## S1 Te4 Zn5 (space group I4̄m2)
PET-OMAD-S (machine-learned potential) results
remark: without LO-TO splitting
highest phonon wavenumber at q = 0 (without LO–TO splitting): 264 cm-1

## Al1 As1 In3 N3 (space group Cm), using the Ga₃AlN₃As cell parameters
HSE06 results
electronic density of states near the Fermi level (within about 0.2 eV): 0.050 states/eV per atom

## Al5P4As (space group I-4m2), -2.4% uniaxial strain along [100]
r²SCAN results
c: 27.86 angstrom
D_calc: 2.681 g/cm3
average nearest-neighbor distance: 2.366 angstrom
min. As–1NN distance: 2.416 angstrom
largest As–ligand distance in the first coordination shell: 2.429 angstrom
mean transverse normal strain: 0.583 %

## Ga2 Ru1 (space group Fddd), pressure: 9 GPa
LDA results
average volume per atom: 13.1 Å^3/atom

## B1 Ga3 In1 Sb5 (space group R3m)
optPBE-vdW results
remark: doubtful: it includes the strain energy of another functional's geometry
enthalpy of formation: 0.10 eV/atom

## Al1 Sc1 Te3 (space group P2₁/m)
PBEsol results
Debye temperature ΘD from the average sound velocity: 164.2 K

## Pt2Pd3 (space group I4/mmm)
HSE06 results
remark: without LO-TO splitting
highest phonon wavenumber at q = 0 (without LO–TO splitting): 202 cm-1

## C2 Ga1 Sb1 Sc4 (space group P6̄m2), using the Sc₄SnC₂Sb cell parameters
HSE06 results
calculated band-gap energy: 0.00 eV

## Fr2 H6 K3 Rb1 (space group Cm)
MGGAC results
calculated band-gap energy: 3.24 eV

## LaCoAl5 (space group P4/mmm)
WC results
calculated band-gap energy: 0.00 eV

## Al1 In2 Mg1 Sr2 (space group Cm)
AM05 results
calculated band-gap energy: 0.00 eV

## anatase HfO2 (space group I41/amd), -1% uniaxial strain along [001]
r²SCAN results
remark: without LO-TO splitting
highest phonon wavenumber at q = 0 (without LO–TO splitting): 662 cm-1
experimental value: unstrained HfO2 (P21/c): highest zone-centre phonon 773 cm⁻¹ (Raman scattering)